monoclinic In10SnS14 in Pm, no. 6
functional: DFT (r2SCAN)
magnetic moment: 0.00 μB/atom

rhombohedral ZrNb3C4(01-18) in R-3m, no. 166, slab: large
functional: DFT (r2SCAN)
adsorption energy of O by r2SCAN: -0.182 eV

tetragonal Sc3TiNi4(103) in P4/mmm, no. 123, spin polarization neglected
functional: DFT (r2SCAN)
surface energy: 1.65 J/m2

monoclinic HfVO4 in P2/c, no. 13
functional: r2SCAN+U
calculated least direct gap: 1.35 eV

rhombohedral ZnInAsSe in R3m, no. 160
functional: hybrid DFT (HSE06)
complexity factor of the holes in HSE06: 1.4
hole mass in HSE06, in the lightest direction: 0.20 mₑ
hole mass in HSE06, in the heaviest direction: 2.11 mₑ
least vertical distance from the holes' band to the next, near its edge, in HSE06: 0.20 eV
assured complexity factor of the holes in HSE06: 1.4
assured density-of-states mass of the holes in HSE06: 0.35 mₑ

monoclinic GaV3O9 in C2/c, no. 15, v_{V}⁰ center
functional: r2SCAN+U
change of the net moment by a vacancy: 1 μB

orthorhombic Cu8Cd4Sn3OsTe8Se8 in Imm2, no. 44
functional: r2SCAN+rVV10
magnetic moment: 0.00 μB/atom

KLuW2O8 in C2/c
functional: DFT (r2SCAN)
volume: 12.9 Å³/atom
observed: volume = 12.85 Å³/atom (293 K, diffraction)